Calculated properties

cubic CaGeO3 perovskite [Pm-3m, no. 221] by PBEsol → volume 10.5 Å³ per atom [lab value: CaGeO3 (Pnma): volume = 10.32 Å³/atom (diffraction)]
ScIn2AuO6 [P-1, no. 2] by r2SCAN → volume 12.1 Å³ per atom
Pd2LiCd5 [Cmmm] by PBEsol → volume 17.4 Å³ per atom
Ca2HfVSb4 [P2/m, no. 10] by PBEsol → volume 25.8 Å³ per atom
CaYS2 [R-3m, no. 166] by LDA → volume 20.5 Å³ per atom
MgCdZnTe3 [P1] by r2SCAN → volume 32.4 Å³ per atom
AuCu2Sn [Amm2] by PBEsol → volume 15.6 Å³ per atom
Ag2Au2SnPbO4 [C2, no. 5] by PBEsol → volume 16.7 Å³ per atom
B11 TiAu [P4/nmm, no. 129], +2.4% uniaxial strain parallel to [001] by LDA → volume 16.1 Å³ per atom [lab value: unstrained TiAu (Pm-3m): volume = 17.23 Å³/atom (diffraction)]
ZnLi3 [I4/mmm] by PBEsol → volume 15.9 Å³ per atom
La3Si2N3O4 [I-4m2, no. 119] by r2SCAN → volume 11.9 Å³ per atom
LaAuInGe2 [I-4m2] by r2SCAN → volume 22.4 Å³ per atom
As5P3 [P3m1, no. 156] by rVV10 → volume 24.2 Å³ per atom
Cs2K2ZnBiP [R3m, no. 160] by SevenNet-0 (machine-learned potential) → volume 46.8 Å³ per atom
In4PAs2Sb [P-42m, no. 111] by r2SCAN → volume 29.4 Å³ per atom
ordered Mg0.5Zn0.5La2 [P4/mmm, no. 123] by r2SCAN → volume 31.4 Å³ per atom
HgPbS [P3m1, no. 156] by PBEsol → volume 26.7 Å³ per atom
Ga3P2As [P3m1, no. 156], biaxially strained by -1.5% in the (0001) plane by r2SCAN → volume 20.5 Å³ per atom
Ti3NbMoGe3 [P4mm, no. 99] by r2SCAN → volume 16.3 Å³ per atom
monoclinic ZrO2 [P2_1/c, no. 14] by r2SCAN → volume 11.8 Å³ per atom [lab value: volume = 11.70 Å³/atom (diffraction)]
ordered Hf0.75Zr0.25C [P-6m2, no. 187] by PBEsol → volume 12.3 Å³ per atom
PbZn2HgSe2Te2 [Cm, no. 8] by LDA → volume 27.9 Å³ per atom
baddeleyite-type TiO2, biaxially strained by -1.5% in the (001) plane by PBEsol → volume 9.4 Å³ per atom [lab value: unstrained TiO2 (P21/c): volume = 8.68 Å³/atom (diffraction)]
GaAlB3N5 [R3m, no. 160], biaxially strained by +0.75% in the (0001) plane by HSE06 → volume 7.9 Å³ per atom